Simulation summary

HSE06 run on cubic C4A3 [I-43m, cubic], indium incorporated on the calcium sublattice, sublattice concentration 1/8 finished: calculated largest gap near E_F = 2.927 eV, calculated energy of the lowest unoccupied state relative to the highest occupied state = 1.297 eV, net spin magnetization integrated over the cell = 1 μB, largest single-site spin moment (m_max) = 0.334 μB
sX-LDA run on orthorhombic strontium selenite [Pnma, orthorhombic] finished: calculated largest gap near E_F = 4.989 eV, calculated energy of the lowest unoccupied state relative to the highest occupied state = 4.989 eV
r²SCAN run on triclinic In2AlAs2Sb [P1, triclinic] finished: calculated largest gap near E_F = 0.348 eV, calculated energy of the lowest unoccupied state relative to the highest occupied state = 0.348 eV
HSE06 run on MgPSe3, silicon incorporated on the phosphorus sublattice in a sheet, with 7.14% silicon finished: calculated largest gap near E_F = 2.819 eV, net spin magnetization integrated over the cell = 1 μB, largest single-site spin moment (m_max) = 0.108 μB
HSE06 run on CaAlSiO4F [C2/c] finished: calculated largest gap near E_F = 7.235 eV, calculated energy of the lowest unoccupied state relative to the highest occupied state = 7.235 eV
WC run on monoclinic germylpotassium [Pm, monoclinic], antimony incorporated on the germanium sublattice, sublattice concentration 1/6 finished: calculated largest gap near E_F = 1.833 eV, calculated energy of the lowest unoccupied state relative to the highest occupied state = 0.104 eV
HSE06 run on SrY2O4 [I41/amd], Na substituting for Sr, 1 in 4 finished: calculated largest gap near E_F = 5.111 eV, calculated energy of the lowest unoccupied state relative to the highest occupied state = 0.000 eV, net spin magnetization integrated over the cell = 1 μB, largest single-site spin moment (m_max) = 0.143 μB; vs experiment: undoped SrY2O4 (Pnma): band gap 6.1 eV (vacuum-ultraviolet reflectance)
HSE06 run on AgSbS2 [Pnma], P substituting for Sb, 1 in 8 finished: calculated largest gap near E_F = 1.929 eV, calculated energy of the lowest unoccupied state relative to the highest occupied state = 1.929 eV; vs experiment: undoped AgSbS2 (phase not stated): band gap 1.72 eV
HSE06 run on trigonal Ge2MgSb7Te14 [P3m1, trigonal], middle one of the dopant pairs (remark: doubtful: the cells may differ in a second way, such as a distortion that only some of them made, so their differences needn't come from the stated change) finished: calculated largest gap near E_F = 0.730 eV
r2SCAN0 run on zircon-type LuVO4 [I41/amd] finished: calculated largest gap near E_F = 5.642 eV, calculated energy of the lowest unoccupied state relative to the highest occupied state = 5.642 eV; vs experiment: band gap 3.8 eV (single crystal)
r2SCAN-L run on orthorhombic caesium iodate [Pmn21, orthorhombic], titanium incorporated on the iodine sublattice, sublattice concentration 1/6 (remark: doubtful) finished: calculated largest gap near E_F = 1.670 eV; vs experiment: undoped CsIO3 (R3m): band gap 4.2 eV (powder)
r2SCAN0 run on orthorhombic copper metagermanate, tellurium incorporated on the copper sublattice, sublattice concentration 1/8 (remark: not the ground state; doubtful) finished: calculated largest gap near E_F = 2.062 eV; vs experiment: undoped CuGeO3 (Pmma): optical gap 3.5 eV (roughly, at an unstated temperature, from the absorption edge)
r2SCAN+D3(BJ)-ATM run on monoclinic dimagnesium tricarbide [C2/m, monoclinic], silver incorporated on the magnesium sublattice, sublattice concentration 1/24 finished: calculated largest gap near E_F = 1.342 eV, calculated energy of the lowest unoccupied state relative to the highest occupied state = 0.102 eV
HSE06 run on monoclinic Li2MgRuO4 [P2/m, monoclinic], neutral ruthenium vacancy, 32-atom supercell finished: calculated largest gap near E_F = 0.852 eV, calculated energy of the lowest unoccupied state relative to the highest occupied state = 0.148 eV, net spin magnetization integrated over the cell = 8 μB, largest single-site spin moment (m_max) = 1.885 μB
MGGAC run on γ-indium(II) selenide finished: calculated largest gap near E_F = 1.611 eV, calculated energy of the lowest unoccupied state relative to the highest occupied state = 1.611 eV; vs experiment: band gap 1.32 eV (rhombohedral, indirect)
PBEsol run on monoclinic Ba2LuBiO6 [C2/m, monoclinic], neutral oxygen vacancy (4-fold site), 30-atom supercell (remark: doubtful: the cell, or its vacuum, may be too small for this result) finished: calculated largest gap near E_F = 0.835 eV, calculated energy of the lowest unoccupied state relative to the highest occupied state = 0.835 eV
HISS+SOC run on HfSe3 [P21/m], Te substituting for Se (site 2 of 3), 1 in 24 finished: calculated largest gap near E_F = 1.088 eV, calculated energy of the lowest unoccupied state relative to the highest occupied state = 1.088 eV; vs experiment: undoped HfSe3 (ZrSe3 type, P21/m): optical gap 1.02 eV (diffuse reflectance spectroscopy)
HSE06+D3(BJ) run on triclinic ordered In0.25Ga0.75Te0.25Se0.75 [P1, triclinic], phosphorus incorporated on the selenium sublattice (site 6 of 6), sublattice concentration 1/12 finished: calculated largest gap near E_F = 0.415 eV, calculated energy of the lowest unoccupied state relative to the highest occupied state = 0.000 eV
HSE06 run on triclinic RaGa2SiSe6 [P1, triclinic], neutral selenium self-interstitial, 30-atom supercell finished: calculated largest gap near E_F = 2.690 eV, calculated energy of the lowest unoccupied state relative to the highest occupied state = 2.690 eV
r²SCAN run on orthorhombic ordered Sc0.5Al0.5N [Pmc21, orthorhombic], neutral aluminum self-interstitial, 32-atom supercell (remark: doubtful: the moment doesn't fit the electron count, so bands are partly filled on this k-mesh) finished: calculated largest gap near E_F = 1.709 eV, calculated energy of the lowest unoccupied state relative to the highest occupied state = 0.000 eV
HSE06 run on tetragonal magnesium dicarbide [P42/mnm, tetragonal], iron incorporated on the magnesium sublattice, sublattice concentration 1/16 finished: calculated largest gap near E_F = 2.547 eV, calculated energy of the lowest unoccupied state relative to the highest occupied state = 2.547 eV, net spin magnetization integrated over the cell = 2 μB, largest single-site spin moment (m_max) = 2.067 μB
RS-DDH run on K2NiF4-type C2S, gold incorporated on the silicon sublattice, sublattice concentration 1/5 (remark: doubtful) finished: calculated largest gap near E_F = 3.101 eV
PBEsol run on orthorhombic ordered Mg0.25Zn0.75O [Pmc21, orthorhombic], nitrogen incorporated on the oxygen sublattice (site 1 of 4), with 6.25% nitrogen finished: calculated largest gap near E_F = 0.947 eV, calculated energy of the lowest unoccupied state relative to the highest occupied state = 0.000 eV; vs experiment: Mg0.25Zn0.75O (alloy, wurtzite, P63mc): band gap 3.8 eV (film, 300 K, optical absorption)
RS-DDH run on rhombohedral SrBi2HfO6 [R3, rhombohedral], arsenic incorporated on the bismuth sublattice (site 2 of 2), sublattice concentration 1/6 finished: calculated largest gap near E_F = 4.003 eV, calculated energy of the lowest unoccupied state relative to the highest occupied state = 4.003 eV
HSE06 run on trigonal SrCa2O3 [P-3m1, trigonal], bromine incorporated on the oxygen sublattice (next to 3 Ca and 3 Sr), sublattice concentration 1/12 finished: calculated largest gap near E_F = 4.476 eV, calculated energy of the lowest unoccupied state relative to the highest occupied state = 0.000 eV
r²SCAN run on rhombohedral La2PbTiO6 [R3, rhombohedral], nitrogen incorporated on the oxygen sublattice (site 1 of 2), sublattice concentration 1/24 finished: calculated largest gap near E_F = 1.334 eV, calculated energy of the lowest unoccupied state relative to the highest occupied state = 0.050 eV
r2SCAN+D3(BJ)-ATM run on triclinic ordered In0.375Ga0.625P0.25As0.75 [P1, triclinic], zinc incorporated on the indium sublattice (site 3 of 3), sublattice concentration 1/6 finished: calculated largest gap near E_F = 0.571 eV, calculated energy of the lowest unoccupied state relative to the highest occupied state = 0.000 eV
HSE06 run on trigonal Na3InCl6 [P-31c, trigonal], tellurium incorporated on the chlorine sublattice, sublattice concentration 1/24 finished: calculated largest gap near E_F = 1.656 eV, calculated energy of the lowest unoccupied state relative to the highest occupied state = 1.540 eV, net spin magnetization integrated over the cell = 1 μB, largest single-site spin moment (m_max) = 0.569 μB
DD-r2SCANH run on Cd3Zn4Se7 [R3], Cu substituting for Cd, 1 in 6 finished: calculated largest gap near E_F = 1.323 eV, calculated energy of the lowest unoccupied state relative to the highest occupied state = 0.693 eV, net spin magnetization integrated over the cell = 1 μB, largest single-site spin moment (m_max) = 0.465 μB
HSE06 run on Ag3BrI2 [Cm], neutral O interstitial, 30-atom cell finished: calculated largest gap near E_F = 2.439 eV, calculated energy of the lowest unoccupied state relative to the highest occupied state = 2.439 eV
HSE06 run on yavapaiite-type BaHfP2O8, arsenic incorporated on the phosphorus sublattice, sublattice concentration 1/6 finished: calculated largest gap near E_F = 6.763 eV, calculated energy of the lowest unoccupied state relative to the highest occupied state = 6.763 eV
GW (G0W0@HSE06) run on cubic K2Pb2O3 [I213, cubic] finished: calculated largest gap near E_F = 2.880 eV, calculated energy of the lowest unoccupied state relative to the highest occupied state = 2.880 eV